Computed values

compound & symmetry & case & measured & functional & remark & result \\
\hline
platinum monogermanide (PtGe) & F$\bar{4}$3m & - & - & revTPSS & without LO-TO splitting & maximum zone-center phonon frequency (no LO-TO splitting) 234 cm^-1 \\
ordered GaP$_{0.5}$As$_{0.5}$ & P3m1 & - & - & LDA & - & G$_H$ 50.61 GPa; Young's modulus E in the Hill approximation 125.9 GPa; elastic modulus C$_{11}$ 158.0 GPa; elastic modulus C$_{12}$ 48.38 GPa; elastic modulus C$_{13}$ 38.76 GPa \\
tin disulfide (SnS$_2$) & - & 2D sheet & - & GGA-PBE & - & average in-plane Young's modulus Y$_{2D}$ 66.10 N/m \\
antiperovskite Ca3SnO & Pm-3m & - & - & HSE & - & calculated minimum vertical band gap 0.442 eV \\
intermetallic Zr$_7$Co$_6$ & R$\bar{3}$m & - & - & MACE-MPA-0 (machine-learned potential) & - & ΔH$_f$ -0.2 eV/atom \\
silica (SiO$_2$) & P6$_2$22 & biaxial ε$_∥$ = +1.2%, (10$\bar{1}$0) plane & unstrained SiO2 (P42/mnm): optical gap = 8.75 eV (single crystal, 290 K, optical absorption threshold) & GGA-PBEsol & - & calculated minimum vertical band gap 5.620 eV \\
PtSnSe$_2$S$_2$ & - & 2D sheet, isotropic in-plane strain of +1.5% & - & GGA-PBEsol & - & energy difference ΔE with respect to the unstrained lattice 5.203 meV atom⁻¹; mean in-plane stress (σ$_{xx}$ + σ$_{yy}$)/2 (negative in compression) 1.409 N/m \\
β-silicon nitride & - & biaxially strained by +1.5% in the (0001) plane, cell otherwise fixed & - & GGA-PBE & - & average nearest-neighbor distance ⟨d$_{NN}$⟩ 1.761 Å; minimum first-shell distance around Si 1.760 Å; largest Si–ligand distance in the first coordination shell 1.768 Å \\
EuVS$_4$ (europium vanadium sulfide) & I4$_1$/amd & - & - & GGA-PBEsol & - & volume 24 Å³ per atom \\
ordered MoSe$_{0.5}$Te$_{1.5}$ & - & 2D sheet, uniaxially strained in-plane by +1%, normal to a shortest lattice vector, remaining dimensions unchanged & - & GGA-PBEsol & - & average nearest-neighbor distance ⟨d$_{NN}$⟩ 2.614 Å; separation of the outermost nuclei along the surface normal 3.663 Å; minimum first-shell distance around Se 2.528 Å; largest Se–ligand distance in the first coordination shell 2.532 Å \\
Sr$_2$KAsBr$_2$ & P$\bar{6}$m2 & - & - & HSE & - & calculated minimum vertical band gap 1.080 eV \\
SbTe & P$\bar{3}$m1 & - & a = 4.26, c = 23.9 Å (BiSe type) & rVV10 & - & unit-cell parameter a 4.407 Å; c-axis lattice parameter 24.17 Å; crystal density 6.110 g/cm^3; average nearest-neighbor distance ⟨d$_{NN}$⟩ 3.080 Å \\
lithium indium telluride (LiInTe$_2$) & P3m1 & biaxial ε$_∥$ = +0.75%, (0001) plane & - & PET-MAD-S 1.6 (machine-learned potential) & without LO-TO splitting & maximum zone-center phonon frequency (no LO-TO splitting) 364 cm^-1 \\
2H-tungsten diselenide & - & biaxial ε$_∥$ = -2%, (0001) plane & - & GFN1-xTB (tight binding) & - & conduction-band effective mass 0.46 m_e \\
SrIn$_2$As$_2$ (strontium indium arsenide) & P6$_3$/mmc & -3.6% strain applied along the [11$\bar{2}$0] axis & - & LDA & without LO-TO splitting & maximum zone-center phonon frequency (no LO-TO splitting) 222 cm^-1 \\
beta-InSe & P63/mmc & +0.8% biaxial strain in the (0001) plane & - & MACE-MPA-0+D3(BJ) (machine-learned potential) & - & lowest Γ-point phonon frequency excluding acoustic modes (imaginary reported as negative) 16.71 cm^-1 \\
ZrMoSeTe3 & P3m1 & - & - & rev-vdW-DF2 & - & volume 26 Å³ per atom \\
Li$_8$HfO$_6$ (lithium hafnium oxide) & R$\bar{3}$ & - & - & SevenNet-l3i5+D3(BJ) (machine-learned potential) & - & volume 9 Å³ per atom \\
indium monotelluride (InTe) & - & 2D sheet & - & SCAN & - & E$_{vac}$ − E$_{CBM}$ 4.1 eV \\
zirconium nitride chloride (ZrNCl) & - & 2D sheet, isotropic in-plane strain of +1.2% & - & HSE06@PBE & - & E$_{vac}$ − E$_{CBM}$ 4.1 eV \\
SbVSe$_4$ & P$\bar{6}$m2 & fixed SbVS$_4$ cell & - & PBE+D3(BJ) & - & near-Fermi-level density of states (DOS, window half-width ≈ 0.2 eV) 0.628 states/eV per atom; spin polarization near the Fermi level -23.77 %; largest single-site spin moment (m$_{max}$) 0.614 μ_B \\
In2Ga3YN6 & P3m1 & - & - & GGA-PBE & doubtful: it includes the strain energy of another functional's geometry & ΔH$_f$ -0.3 eV/atom \\
AlN & F-43m & - & band gap = 5.34 eV (zinc blende, indirect) & GW (G0W0 from PBE) & - & calculated electronic band gap 4.6 eV \\
BaCdF$_4$ (barium cadmium fluoride) & P4/mmm & - & - & HSE06@PBE & - & calculated minimum vertical band gap 6.001 eV \\
ordered Cd$_{0.5}$Zn$_{0.5}$O & P4/mmm & at 6 gigapascals & - & rev-vdW-DF2 & - & crystal density 7.424 g/cm^3; average nearest-neighbor distance ⟨d$_{NN}$⟩ 2.098 Å; mean distance between the cadmium site and the 4 closest atoms 2.483 Å \\
ordered InSe$_{0.5}$S$_{0.5}$ & - & 2D sheet, isotropic in-plane strain of -1.2% & - & GGA-PBEsol & doubtful & valence band maximum below the vacuum level 6.3 eV \\
CaMgF$_4$ (calcium magnesium fluoride) & Cmmm & under uniaxial strain of +3.6% in the [100] direction, other dimensions fixed & - & LDA & - & calculated minimum vertical band gap 6.413 eV \\
intermetallic TaTi$_2$Al$_6$ & C222 & at 10 gigapascals & - & EAM (force field) & - & volume 16 Å³ per atom \\
MgLi2 & Fd-3m & +2% biaxial strain in the (001) plane & - & GGA-PBE & - & volume 20 Å³ per atom \\
Re$_2$YSiC & Cmcm & +1.5% strain applied along the [001] axis & - & r²SCAN & - & unit-cell parameter a 3.915 Å; b lattice parameter 10.83 Å; c-axis lattice parameter 7.365 Å; crystal density 10.66 g/cm^3; average nearest-neighbor distance ⟨d$_{NN}$⟩ 2.207 Å; minimum first-shell distance around Si 2.483 Å \\
ordered W$_{0.5}$Mo$_{0.5}$Se$_2$ & - & 2D sheet & - & GFN1-xTB (tight binding) & without LO-TO splitting & maximum zone-center phonon frequency (no LO-TO splitting) 309 cm^-1 \\
CuScF$_4$ (copper scandium fluoride) & R$\bar{3}$m & - & - & GGA-PBE & - & calculated electronic band gap 0.8 eV \\